Ta3MoO6 (R3) / PET-OMat-S (machine-learned potential) / elastic tensor component C44: 126.6 GPa / isotropic Poisson ratio (VRH): 0.426
YSc2GaN4 (I4/mmm, no. 139), on the lattice of YSc2InN4 / SevenNet-l3i5 (machine-learned potential) / elastic tensor component C44: 108.1 GPa / isotropic Poisson ratio (VRH): 0.244 / polycrystalline P-wave velocity: 7.338 km s⁻¹ / transverse wave speed cT in a polycrystalline solid: 4.270 km s⁻¹ / ΘD (elastic): 602.4 K
ordered Zn0.5Cd0.5Se (P3m1, no. 156) / PET-OMAD-S (machine-learned potential) / elastic tensor component C44: 17.55 GPa / isotropic Poisson ratio (VRH): 0.341 / polycrystalline P-wave velocity: 3.841 km s⁻¹ / transverse wave speed cT in a polycrystalline solid: 1.889 km s⁻¹ / ΘD (elastic): 215.4 K
InGaAlP3 (P3m1, no. 156) / GFN1-xTB (tight binding) / elastic tensor component C44: 28.68 GPa / isotropic Poisson ratio (VRH): 0.299 / Vickers hardness HV from an empirical formula: 4.990 GPa / polycrystalline P-wave velocity: 5.623 km s⁻¹ / transverse wave speed cT in a polycrystalline solid: 3.010 km s⁻¹ / ΘD (elastic): 351.4 K
InAs (indium(III) arsenide) (P63mc, no. 186), on the lattice of InP / MACE-MPA-0+D3(BJ) (machine-learned potential) / elastic tensor component C44: 15.83 GPa / isotropic Poisson ratio (VRH): 0.406 / polycrystalline P-wave velocity: 4.267 km s⁻¹ / transverse wave speed cT in a polycrystalline solid: 1.696 km s⁻¹ / ΘD (elastic): 193.4 K; vs experimental value: unstrained InAs (F-43m): Poisson's ratio = 0.28 (polycrystal), longitudinal speed of sound = 4.35 km/s, transverse speed of sound = 2.35 km/s; unstrained InAs (zincblende, F-43m): Debye temperature = 251 K (calorimetric, low-temperature limit)
ScGaAlN3 (I4mm, no. 107) / PET-MAD-S 1.6+D3(BJ) (machine-learned potential) / elastic tensor component C44: 197.9 GPa
B6AsSb5 (P3m1, no. 156) / PET-OMat-S (machine-learned potential) / elastic tensor component C44: 77.94 GPa / isotropic Poisson ratio (VRH): 0.174 / Vickers hardness HV from an empirical formula: 12.74 GPa / polycrystalline P-wave velocity: 6.037 km s⁻¹ / transverse wave speed cT in a polycrystalline solid: 3.791 km s⁻¹ / ΘD (elastic): 477.3 K
ScInAl2S6 (R3) / MACE-MPA-0 (machine-learned potential) / elastic tensor component C44: 32.04 GPa / isotropic Poisson ratio (VRH): 0.325 / polycrystalline P-wave velocity: 6.184 km s⁻¹ / transverse wave speed cT in a polycrystalline solid: 3.152 km s⁻¹ / ΘD (elastic): 389.7 K
MnFeAl2 (P4/mmm, no. 123) / PET-OMat-S (machine-learned potential) / elastic tensor component C44: 130.3 GPa / isotropic Poisson ratio (VRH): 0.258 / polycrystalline P-wave velocity: 6.966 km s⁻¹ / transverse wave speed cT in a polycrystalline solid: 3.981 km s⁻¹ / ΘD (elastic): 569.8 K
Lu2GaScSe6 (P-6m2, no. 187) / MACE-MPA-0 (machine-learned potential) / elastic tensor component C44: 28.31 GPa / isotropic Poisson ratio (VRH): 0.350 / polycrystalline P-wave velocity: 3.764 km s⁻¹ / transverse wave speed cT in a polycrystalline solid: 1.807 km s⁻¹ / ΘD (elastic): 202.3 K
Li2InPTe (P4/mmm, no. 123) / PET-OMat-S (machine-learned potential) / elastic tensor component C44: 14.20 GPa / isotropic Poisson ratio (VRH): 0.325 / polycrystalline P-wave velocity: 3.728 km s⁻¹ / transverse wave speed cT in a polycrystalline solid: 1.900 km s⁻¹ / ΘD (elastic): 226.4 K
layered perovskite Rb2MgF4 / PET-MAD-S 1.6 (machine-learned potential) / elastic tensor component C44: 16.37 GPa / isotropic Poisson ratio (VRH): 0.270 / polycrystalline P-wave velocity: 4.464 km s⁻¹ / transverse wave speed cT in a polycrystalline solid: 2.506 km s⁻¹ / ΘD (elastic): 328.4 K
MgZn5Se6 (P3m1, no. 156) / SevenNet-0 (machine-learned potential) / elastic tensor component C44: 18.47 GPa
HgZn3S2Te2 (P3m1) / PET-MAD-S 1.6 (machine-learned potential) / elastic tensor component C44: 19.50 GPa
Sr2TlAsI2 (P-6m2, no. 187) / PET-MAD-S 1.6 (machine-learned potential) / elastic tensor component C44: 14.33 GPa
ZnSnO3 (R32), started as R32 / rigid-ion Morse (force field) / elastic tensor component C44: 74.50 GPa / isotropic Poisson ratio (VRH): 0.296 / polycrystalline P-wave velocity: 6.139 km s⁻¹ / transverse wave speed cT in a polycrystalline solid: 3.306 km s⁻¹ / ΘD (elastic): 491.9 K
ErCuNiSi2 (I-4m2, no. 119) / MACE-MPA-0 (machine-learned potential) / elastic tensor component C44: 77.76 GPa
Si5C3Ge2 (R3m, no. 160) / PET-MAD-S 1.6 (machine-learned potential) / elastic tensor component C44: 77.35 GPa
PtCoNi2Si2 (P3m1, no. 156) / PET-OMat-S (machine-learned potential) / elastic tensor component C44: 54.48 GPa / isotropic Poisson ratio (VRH): 0.376 / polycrystalline P-wave velocity: 5.349 km s⁻¹ / transverse wave speed cT in a polycrystalline solid: 2.384 km s⁻¹ / ΘD (elastic): 351.8 K
Li3Zn (Fm-3m, no. 225) / vdW-DF2 / elastic tensor component C44: 16.88 GPa / isotropic Poisson ratio (VRH): 0.352
In2Al2AsSb3 (R3m) / PET-OMAD-S (machine-learned potential) / elastic tensor component C44: 20.06 GPa / isotropic Poisson ratio (VRH): 0.296 / Vickers hardness HV from an empirical formula: 3.402 GPa / polycrystalline P-wave velocity: 3.948 km s⁻¹ / transverse wave speed cT in a polycrystalline solid: 2.124 km s⁻¹ / ΘD (elastic): 227.0 K
RuNiSi4 (R-3m, no. 166) / MACE-MPA-0 (machine-learned potential) / elastic tensor component C44: 21.37 GPa
CuAu-I-type GaAs0.5Sb0.5 / PET-OMat-S (machine-learned potential) / elastic tensor component C44: 41.92 GPa
ZrWN2 (P-6, no. 174) / SevenNet-l3i5 (machine-learned potential) / elastic tensor component C44: 73.06 GPa / isotropic Poisson ratio (VRH): 0.420
In7N4P3 (R3m, no. 160) / PET-MAD-S 1.6 (machine-learned potential) / elastic tensor component C44: 32.95 GPa
B1 cadmium telluride / DFT (r2SCAN) / elastic tensor component C44: 19.44 GPa / isotropic Poisson ratio (VRH): 0.317 / polycrystalline P-wave velocity: 3.445 km s⁻¹ / transverse wave speed cT in a polycrystalline solid: 1.785 km s⁻¹ / ΘD (elastic): 195.3 K; vs experimental value: CdTe (F-43m): Poisson's ratio = 0.4, Debye temperature = 162.7 K (single crystal, from elastic constants); CdTe (zincblende, F-43m): longitudinal speed of sound = 3.4 km/s (300 K), transverse speed of sound = 1.7 km/s (300 K)
ScCu2AlO4 (P-3m1) / MACE-MPA-0 (machine-learned potential) / elastic tensor component C44: 25.59 GPa / isotropic Poisson ratio (VRH): 0.337 / polycrystalline P-wave velocity: 6.587 km s⁻¹ / transverse wave speed cT in a polycrystalline solid: 3.263 km s⁻¹ / ΘD (elastic): 479.6 K
La3Al (Pm-3m), on the lattice of La3In / DFT (PBEsol) / elastic tensor component C44: 24.59 GPa / isotropic Poisson ratio (VRH): 0.265 / polycrystalline P-wave velocity: 3.230 km s⁻¹ / transverse wave speed cT in a polycrystalline solid: 1.828 km s⁻¹ / ΘD (elastic): 193.4 K; vs experimental value: unstrained La3Al (Pm-3m): Debye temperature = 160 K (single crystal, calorimetric, T^3 term of the low-temperature heat capacity in 5 T)
Al3P2Sb (P3m1, no. 156), on the lattice of Ga3P2Sb / PET-OMAD-S+D3(BJ) (machine-learned potential) / elastic tensor component C44: 30.86 GPa / isotropic Poisson ratio (VRH): 0.319 / polycrystalline P-wave velocity: 6.065 km s⁻¹ / transverse wave speed cT in a polycrystalline solid: 3.128 km s⁻¹ / ΘD (elastic): 372.4 K
ordered Sn0.5Ge0.25Si0.25 (P-4m2, no. 115) / PBE+D3 (remark: doubtful) / elastic tensor component C44: 37.23 GPa / isotropic Poisson ratio (VRH): 0.261 / Vickers hardness HV from an empirical formula: 4.469 GPa / polycrystalline P-wave velocity: 4.313 km s⁻¹ / transverse wave speed cT in a polycrystalline solid: 2.451 km s⁻¹ / ΘD (elastic): 265.6 K
MgZn4Te5 (R3m) / MACE-MPA-0+D3(BJ) (machine-learned potential) / elastic tensor component C44: 14.49 GPa
InTe (P63/mmc) / DFT (LDA) / elastic tensor component C44: 8.39 GPa / isotropic Poisson ratio (VRH): 0.269